| compound | symmetry | system | method | remark | top optical phonon [cm⁻¹] | experiment |
|---|---|---|---|---|---|---|
| ordered Nb₀.₅Ta₁.₅C | C2/m, No. 12 | - | PET-MAD-S 1.6 (machine-learned potential) | without LO-TO splitting | 674 | - |
| GaZr₆Si | P6̄m2, No. 187 | - | PET-OMAD-S (machine-learned potential) | without LO-TO splitting | 263 | - |
| Cu₂YbBaSe₂F₂ | P4mm, No. 99 | - | SevenNet-l3i5 (machine-learned potential) | without LO-TO splitting | 275 | - |
| C4H10F4SnS2 | P21/c | - | rVV10 | without LO-TO splitting | 3094 | - |
| C5H4N2O2 | P21/m | at 3 GPa | PET-OMat-S+D3(BJ) (machine-learned potential) | without LO-TO splitting | 3246 | - |
| Ga₃Y | Pm3̄m, No. 221 | - | r²SCAN | without LO-TO splitting | 212 | - |
| CrTa₈ | I4/mmm, No. 139 | - | MACE-MPA-0 (machine-learned potential) | without LO-TO splitting | 185 | - |
| rock salt KBr | Fm3̄m, No. 225 | +3% uniaxial strain along [111], other dimensions held | PBEsol | without LO-TO splitting | 105 | KBr (Fm-3m): highest zone-centre phonon = 115 cm⁻¹ (film, far-infrared transmission) |
| VMgSbO₆ | Cm, No. 8 | - | PET-OMat-S (machine-learned potential) | without LO-TO splitting | 907 | - |
| GaAlPSb | P3m1 | +1.12% shear strain between [0001] and [11-20] | r²SCAN | without LO-TO splitting | 423 | - |
| Ta₂AuCuAg₄Te₈ | I4̄m2, No. 119 | - | PET-OMat-S (machine-learned potential) | without LO-TO splitting | 200 | - |
| GaKGeO₄ | I4̄, No. 82 | - | PBEsol+D3(BJ) | without LO-TO splitting | 795 | - |